Calculated properties

intermetallic LaYSc6 (space group P-6m2, No. 187) was studied in LDA (remark: doubtful: it includes the strain energy of another functional's geometry), where its E_f equals 0.09 eV per atom.
The (100) surface of BaMgAsF (space group P4/nmm) (8.7 Å film) was studied in r2SCAN+SOC (remark: doubtful: it includes the strain energy of another functional's geometry), where its surface energy γ equals 0.80 J/m2.
Within HSEsol+SOC, the (100) face of anti-K2NiF4-type K4OBr2 (t_film = 12.8 Å) is found to have a VBM depth below vacuum of 3.43 eV.
Within MS1, KIn5S8 (space group C2/m) is found to have a calculated max. energy gap near EF of 2.027 eV and a calculated highest occupied to lowest unoccupied eigenvalue gap of 2.027 eV.
A (10-10) thin film of molybdenum vanadium carbide (MoVC2) (around 10 angstroms thick, outermost carbon swapped out for boron) was studied in HISS, where its density of states N(E) averaged over approximately EF ± 0.2 eV equals 0.355 states/eV per atom.
Within HSE06, the (100) face of ordered CdSe0.6Te0.4 (space group I-4m2, No. 119) (t_film = 6.6 Å) is found to have a calculated E_gap of 2.03 eV. In experiments on CdSe0.6Te0.4 (hexagonal, P63mc), the band gap is 1.55 eV (film, optical absorption).
F_i (q = 0) in magnesium cadmium sulfide (MgCd5S6) (space group R3, No. 146) (24 atoms per supercell, pure elements as reference) was studied in HSE06 (remark: doubtful: it includes the strain energy of another functional's geometry), where its E_form equals -1.01 eV.
Within r2SCAN+rVV10, Sn_Al in indium aluminum telluride (InAlTe3) (space group R3m, No. 160) (substituted fraction x = 1/7) (remark: doubtful: the cells may differ in a second way, such as a distortion that only some of them made, so their differences needn't come from the stated change) is found to have an average bond length at the dopant site (6 nearest neighbors) of 3.060 angstrom.